Computed values

revPBE gives ordered Ba0.5Sr0.5TiO3 [P4/mmm, No. 123] (under biaxial strain of +2.4% in the (100) plane, other dimensions fixed) an elastic strain energy of 16.01 meV/atom and an average in-plane normal stress (+ tensile, − compressive) of 7.856 GPa. Measurements on K2MnF4 (I4/mmm) find a density of 3 g/cm³ (K2NiF4 type, pycnometry) and a = 4.174, c = 13.272 Å (K2NiF4 type). PBE gives K2NiF4-type K2MnF4 a density of 2.909 g cm⁻³, a nearest-neighbor distance averaged over all atoms of 2.258 angstrom, an a of 4.226 angstrom, a lattice constant c of 13.36 angstrom and an average of the 6 shortest interatomic distances from the Mn site of 2.115 angstrom. r²SCAN predicts that Mg3Y2Sb4 [P-43m, No. 215] has a hole effective mass mh* harmonically averaged over directions of 0.402 m_0. GLLB-SC predicts that InGaO3 [R-3, No. 148] ((0001) in-plane biaxial strain of +1.2%) has an average electron effective mass of 0.24 m_0. PBEsol gives Fe3Co2 [Fmmm] (+2% biaxial strain in the (100) plane, other dimensions held) an electronic density of states near the Fermi level (within about 0.2 eV) of 1.093 states/eV per atom, a spin polarisation near the Fermi level of -46.83 %, a maximum spin magnetic moment on a single atom of 2.482 μB, an elastic strain energy of 10.34 meV/atom and an average in-plane normal stress (+ tensile, − compressive) of 7.999 GPa. PET-OMat-S+D3(BJ) (machine-learned potential) predicts that SiGe [P3m1] (+1% uniaxial strain along [1-100]) has an elastic strain energy of 0.930 meV/atom and a longitudinal stress in uniaxial tension (+) or compression (−) of 1.367 GPa. PBE gives ordered Ta0.5Nb0.5C [Cm, No. 8] (uniaxially strained by -3% along [100]) an a of 10.20 angstrom, a unit-cell edge length b of 3.203 angstrom, a lattice constant c of 8.932 angstrom, a density of 11.15 g cm⁻³, a nearest-neighbor distance averaged over all atoms of 2.221 angstrom and a min. C–1NN distance of 2.215 angstrom. PBEsol predicts that FeCoSi4 [R-3m, No. 166] ((0001) in-plane biaxial strain of +2.4%) has an a of 3.870 angstrom, a lattice constant c of 18.08 angstrom, a density of 4.824 g cm⁻³, a nearest-neighbor distance averaged over all atoms of 2.315 angstrom, a min. Si–1NN distance of 2.312 angstrom and a longest Si–X distance (X = first-shell neighbor) of 2.342 angstrom. PBEsol gives MgScAlO4 [R3m, No. 160] (at p = 4 GPa) a mean atomic volume of 10.5 A^3/atom. PBE predicts that ZrRuGe2Si2 [C2] (-2% uniaxial strain along [010]) has a mean atomic volume of 15.7 A^3/atom. rev-vdW-DF2 predicts that ordered PbS0.5Se0.5 [P4/nmm, No. 129] (starting structure Pmn2_1) has a relative total energy (P4/nmm phase taken as zero) of -1.12 meV/atom. PBE+D3(BJ) predicts that K2CuGaH6 [Fm-3m, No. 225] (at p = 3 GPa) has a mean atomic volume of 10.2 A^3/atom. LDA gives AuCu2Sn [Amm2] (+1% biaxial strain in the (001) plane) an electronic density of states near the Fermi level (within about 0.2 eV) of 0.284 states/eV per atom. LDA gives YTi2Si2Sb [P4mm] (at 2 GPa) a mean atomic volume of 18.7 A^3/atom. PET-MAD-S 1.6 (machine-learned potential) predicts that H2YGaO4 [Pm, No. 6] ((001) in-plane biaxial strain of -2%) has a mean atomic volume of 9.4 A^3/atom. As measured, SiO2 (P6222) has a volume of 13.23 Å³/atom (diffraction). r²SCAN gives SiO2 [P6222, No. 180] a mean atomic volume of 13.6 A^3/atom. LDA+U predicts that CdCrF4 [I4/mcm, No. 140] (+3% shear deformation between [110] and [001]) has a maximum spin magnetic moment on a single atom of 3.764 μB. HSE06@PBE gives ordered Sn0.5Ge0.5Si2N4 [R3m, No. 160] a calculated minimum direct band gap of 3.503 eV. PBEsol+U predicts that HfZrTi2O8 [C222] (+1.5% biaxial strain in the (001) plane, other dimensions held) has an elastic strain energy of 6.803 meV/atom and an average in-plane normal stress (+ tensile, − compressive) of 5.536 GPa. r²SCAN predicts that ordered Ta0.5Nb0.5Ru [P4mm, No. 99] ((110) in-plane biaxial strain of +1.5%) has an ε⊥ (normal to the (110) plane) of -1.619 %. As measured, Co (Im-3m) has an ordered moment of 1.7 μB (film, for Co). MS2 predicts that Co [Im-3m, No. 229] has an electronic density of states near the Fermi level (within about 0.2 eV) of 0.860 states/eV per atom, an average band velocity magnitude at EF of 5.237 10⁵ m/s, a spin polarisation near the Fermi level of -66.89 % and a maximum spin magnetic moment on a single atom of 1.907 μB. PBE predicts that Ti4Ge3C [P-43m, No. 215] (remark: doubtful: it includes the strain energy of another functional's geometry) has a formation energy of 0.23 eV per atom. revPBE gives FeAsCl [Pmn21] (at 2.5 GPa) a calculated minimum direct band gap of 0.531 eV. PET-MAD-S 1.6 (machine-learned potential) predicts that ordered Ga0.5Al0.5As0.5Sb0.5 [R3m, No. 160] (at p = 1 GPa) (remark: without LO-TO splitting) has a highest-frequency Γ mode without LO–TO splitting of 334 cm-1.